DFT results

* CoCrS2I2, sheet: PET-OMat-S (machine-learned potential) formation energy from the elements -0.46 eV per atom
* W₂Mn₃As₄ (P6₃/mmc, no. 194): GGA-PBE net magnetization 1.05 μB/atom
* IrCoSi4 (R-3m): PET-OMat-S (machine-learned potential) bulk modulus K 167 GPa
* silicon(IV) selenide (SiSe₂) (I4̄2d, no. 122): PBE+D3(BJ) calculated VBM–CBM gap 2.19 eV; vs experiment: SiSe2 (phase not stated): band gap = 2.4 eV
* BaPbHf2O6 (P4/mmm): LAK formation energy from the elements -3.35 eV per atom
* BaMnPBi (I4/mmm, no. 139), uniaxial [001] strain of -3%: GGA-PBE (remark: not the ground state) a-axis length 4.422 angstrom, lattice parameter c 22.40 angstrom, calculated density 6.553 g/cc, mean nearest-neighbour (NN) spacing 2.880 angstrom, smallest first-neighbour distance of phosphorus 2.450 angstrom, maximum first-shell bond length around phosphorus 2.450 angstrom
* Hf₆Zr₃Mo₄Ni (P6₃/mmc, no. 194): GGA-PBE V/N 19.9 Å³/atom
* MnFeCo₄Ni₂ (P3m1, no. 156), biaxially strained by +1% in the (0001) plane: LDA net magnetization 1.00 μB/atom
* orthorhombic plumbous chloride: r²SCAN (remark: doubtful: the result may have an error that comes from the set-up or the analysis) electron effective mass 0.77 mₑ
* SrBaRu2O6 (P4/mmm): GGA-PBE (remark: doubtful: it includes the strain energy of another functional's geometry) formation energy from the elements -1.83 eV per atom
* monoclinic LiYO₂, biaxially strained by -2.4% in the (001) plane: GGA-PBE electron effective mass 0.49 mₑ
* wurtzite BeTe (P63mc), +0.75% uniaxial strain along [11-20]: PET-OMat-S (machine-learned potential) E_strain 0.392 meV atom⁻¹, uniaxial stress (tension positive) 0.732 GPa
* Ba₃Sn₂Te₇ (I4/mmm, no. 139), at 0.5 GPa: GGA-PBEsol V/N 35.7 Å³/atom
* MnSe (P63/mmc): GGA-PBEsol (remark: not the ground state; doubtful) V/N 17.2 Å³/atom; vs experiment: MnSe (P63mc): volume = 24.70 Å³/atom (diffraction)
* HfMo₂N₃ (P3̄m1, no. 164): SevenNet-l3i5 (machine-learned potential) bulk modulus K 339 GPa
* HfCo3B2 (P6/mmm): LAK (remark: doubtful) density of electronic states g(E) within roughly 0.2 eV on either side of the Fermi level 0.346 states/eV per atom
* Pt3Zn3Sn2 (R3m): GGA-PBEsol a-axis length 4.260 angstrom, lattice parameter c 28.62 angstrom, calculated density 11.28 g/cc, mean nearest-neighbour (NN) spacing 2.584 angstrom
* W₃Mo₅ (Cmm2, no. 35), uniaxially strained by +3.6% along [100], zero transverse strain: r²SCAN mean nearest-neighbour (NN) spacing 2.768 angstrom, smallest first-neighbour distance of tungsten 2.768 angstrom, maximum first-shell bond length around tungsten 2.775 angstrom
* MnNbGe₂ (P2₁, no. 4): PET-OMat-S (machine-learned potential) V/N 15.9 Å³/atom
* PbGeCTe, 2D form, in-plane εxx = εyy = +2%: GGA-PBE density of electronic states g(E) within roughly 0.2 eV on either side of the Fermi level 0.241 states/eV per atom, mean normal membrane stress (tension positive) 4.050 N/m
* gallium monosulfide (GaS), 2D form, in-plane εxx = εyy = +1.2%: r²SCAN minimum optical phonon frequency ω_min at the Γ point (imaginary modes negative) 72.58 1/cm
* VNbAs₂Cl₂ (P2/m, no. 10), biaxially strained by +1% in the (010) plane: r²SCAN net magnetization 0.00 μB/atom
* yttrium orthoniobate (YNbO₄) (P4̄m2, no. 115): revPBE calculated VBM–CBM gap 1.61 eV; vs experiment: YNbO4 (C2/c): optical gap = 4.4 eV (luminescence excitation spectrum)
* lanthanum zirconium oxide (La₂Zr₂O₇) (Fd3̄m, no. 227): r²SCAN calculated density 6.015 g/cc, mean nearest-neighbour (NN) spacing 2.170 angstrom, a-axis length 10.81 angstrom, mean distance d_avg of the 6 nearest atoms from the Zr site 2.106 angstrom; vs experiment: density = 6.07 g/cm³ (pyrochlore, single crystal, X-ray density, X-ray diffraction), a = 10.795 Å (powder XRD at ambient conditions)
* WMo3O8 (R-3): LAK density of electronic states g(E) within roughly 0.4 eV on either side of the Fermi level 0.200 states/eV per atom, degree of spin polarisation around EF 98.98 %, max. atomic spin moment ms 2.121 μ_B
* Hf₂Ag (Cmcm, no. 63): GGA-PBE density of electronic states g(E) within roughly 0.4 eV on either side of the Fermi level 1.034 states/eV per atom, energy relative to the I4/mmm ordering 200.1 meV atom⁻¹
* Y₂InN₃ (C2/c, no. 15): LDA (remark: doubtful: it includes the strain energy of another functional's geometry) energy relative to the Immm ordering 2.628 meV atom⁻¹
* pyrargyrite silver orthothioantimonite, -2.4% biaxial (0001) strain at constant perpendicular cell length: GGA-PBEsol E_strain 6.814 meV atom⁻¹, average of the two in-plane principal stresses (tension taken as positive) -2.235 GPa
* MnAuZn₂ (P4/mmm, no. 123): GGA-PBEsol net magnetization 0.66 μB/atom
* NiFe (Pm3̄m, no. 221), at 2.5 GPa: EAM (force field) (remark: without LO-TO splitting) top zone-centre optical mode 274 1/cm
* 4H-carborundum, biaxially strained by -1.2% in the (0001) plane: r²SCAN calculated minimum vertical band gap 3.772 eV; vs experiment: unstrained SiC (3C, F-43m): smallest direct gap = 6.0 eV (298 K)
* Al₇PAs₅Sb (R3m, no. 160): HSE03 calculated VBM–CBM gap 0.84 eV